Simulation summary

MACE-MPA-0 (machine-learned potential) gives rhombohedral FeInO3 (iron indium oxide) (space group R32) an atomic volume of 11.9 Å³ per atom. In experiments on FeInO3 (P63/mmc), the volume is 11.67 Å³/atom (296 K, diffraction).
SevenNet-l3i5+D3(BJ) (machine-learned potential) gives trigonal ordered In0.5Ga0.5As (space group P3m1) an atomic volume of 25.7 Å³ per atom.
r²SCAN predicts that orthorhombic BeSnCTe (space group I212121) (under 3 GPa) has a length of lattice vector a of 5.101 Å, a b of 5.179 Å, a lattice parameter c of 11.35 Å, a ρ_calc of 5.920 g/cm³, an average nearest-neighbor distance of 2.133 Å and a minimum first-shell distance around Te of 2.616 Å.
GGA-PBE predicts that Pb2ZrTiO6 (space group Amm2) (+2% uniaxial strain along [010], other dimensions held) (remark: doubtful) has a me* of 1.17 m_e.
PET-OMat-S (machine-learned potential) gives tetragonal ZrWTe8 (zirconium tungsten telluride) (space group P422) an atomic volume of 30.4 Å³ per atom.
MACE-MPA-0 (machine-learned potential) gives Mg4As2Te (space group P4/mmm) a ΔHf of -0.38 eV per atom.
GGA-PBE predicts that trigonal WNbRh3Al7 intermetallic (space group P312) has a ΔHf of -0.38 eV per atom.
RPBE gives cubic Rb2Te (rubidium telluride) (space group Fm-3m) (in the K2Te lattice) a theoretical bandgap of 2.26 eV. Experimentally, unstrained Rb2Te (phase not stated) has a band gap of 3.3 eV.
SevenNet-l3i5 (machine-learned potential) gives rhombohedral CrFeCo6Si8 (chromium iron cobalt silicide) (space group R3) (remark: without LO-TO splitting) a highest Γ-point phonon frequency of 436 cm-1.
GGA-PBEsol gives Fe2Ni (space group I4/mmm) an atomic volume of 10.9 Å³ per atom.
GGA-PBEsol gives monoclinic ordered CsGeCl1.5Br1.5 (space group Cm) (under 0.5 GPa) an atomic volume of 31.0 Å³ per atom.
PBE0 gives trigonal Ge2Si (space group P3m1) a theoretical min. direct gap of 1.517 eV.
r²SCAN predicts that L12 ScIr3 (space group Pm-3m) has a softest optical mode frequency at q = 0 (negative if unstable) of 122.4 cm-1.
GGA-PBE gives tetragonal La3Ti2AlO9 (lanthanum titanium aluminum oxide) (space group P4/mmm) (under 16 GPa) an atomic volume of 11.2 Å³ per atom.
PBE+D3(BJ) gives trigonal ordered WS1.5Te0.5 (space group P3m1) a ρ_calc of 8.652 g/cm³, an average nearest-neighbor distance of 2.466 Å, a length of lattice vector a of 3.234 Å, a lattice parameter c of 12.53 Å and an average W-site bond length (6 nearest neighbors) of 2.491 Å.
GGA-PBEsol predicts that orthorhombic Ni3Au2Cd3 intermetallic (space group Pmmm) (biaxial ε∥ = +0.8%, (001) plane) (remark: doubtful) has a density of states within about 0.2 eV of the Fermi energy of 0.422 states/eV per atom.
r2SCAN+rVV10 predicts that LiSc2Ga2 (space group P4/mbm) has a density of states within about 0.2 eV of the Fermi energy of 0.685 states/eV per atom.
MACE-MPA-0 (machine-learned potential) gives tetragonal Sr2TiNbO6 (strontium titanium niobium oxide) (space group P4/mmm) a c44 of 76.34 GPa.
LDA gives a sheet of InGaSSe (+0.5% biaxial strain in its plane) a theoretical bandgap of 1.35 eV.
GGA-PBE predicts that a two-dimensional crystal of Ge2NBr (in the Ge2NI lattice) has an ionization energy of 5.39 eV.
LDA predicts that tetragonal KMgSb (potassium magnesium antimonide) (space group P4/nmm) (biaxial ε∥ = -1%, (001) plane) has a strain-induced change in total energy of 1.122 meV atom⁻¹ and a direction-averaged in-plane stress σip (positive for tension) of -0.607 GPa.
PBE0@PBE gives cubic CaF2 (uniaxial [001] strain of +0.5%) a theoretical bandgap of 9.96 eV. In experiments on unstrained CaF2 (Fm-3m), the band gap is 12.0 eV (298 K).
HSE03 predicts that trigonal ScGe2SbTe5 (space group P3m1) has a theoretical min. direct gap of 0.599 eV.
HSE06@PBE gives orthorhombic K3SbS4 a theoretical min. direct gap of 3.217 eV.
LDA gives trigonal ordered Ga0.75Al0.25N (space group P3m1) an atomic volume of 11.2 Å³ per atom.
MACE-MPA-0 (machine-learned potential) predicts that rutile TiO2 (space group P42/mnm) (+1% biaxial strain in (001), no Poisson relaxation) has a strain-induced change in total energy of 2.673 meV atom⁻¹ and a direction-averaged in-plane stress σip (positive for tension) of 3.893 GPa.
GGA-PBEsol predicts that LiI (space group P63mc) (-2.25% biaxial strain in the (0001) plane) has a low-frequency dielectric constant of 4.9. In experiments on unstrained LiI (Fm-3m), the static permittivity is 16.85.
GGA-PBE gives monoclinic ordered Ta0.5Nb0.5WC2 (space group P2/m) a theoretical bandgap of 0.00 eV.
SevenNet-l3i5 (machine-learned potential) gives orthorhombic ordered W0.5Mo0.5N (space group Pmc21) (biaxial ε∥ = +1.5%, (100) plane) an atomic volume of 10.5 Å³ per atom.
GGA-PBE gives tetragonal PbTiO2Se (space group P4/mmm) a bulk modulus of 104 GPa.
revTPSS predicts that hexagonal MoSb (molybdenum antimonide) (space group P63/mmc) has an atomic volume of 20.9 Å³ per atom.
optB88-vdW predicts that 1T-PtS2 (space group P-3m1) (on the lattice of PtSe2) has a c33 of 3.88 GPa and a c44 of 14.19 GPa.